First-principles data

| Crystal | Space group | Theory | Average volume per atom [Å3/atom] | experiment |
|---|---|---|---|---|
| Al₂Cs₃H₅ | Cmmm, #65 | HSE06 | 26.6 | - |
| KBF₄ | I-4, #82 | r2SCAN | 13.2 | KBF4 (Pnma): volume 13.97 Å³/atom (diffraction) |
| ZnMgSrP₂ | P3m1, #156 | LAK | 22.2 | - |
| InTeF₇ | P-1, #2 | r²SCAN+rVV10 | 15.6 | - |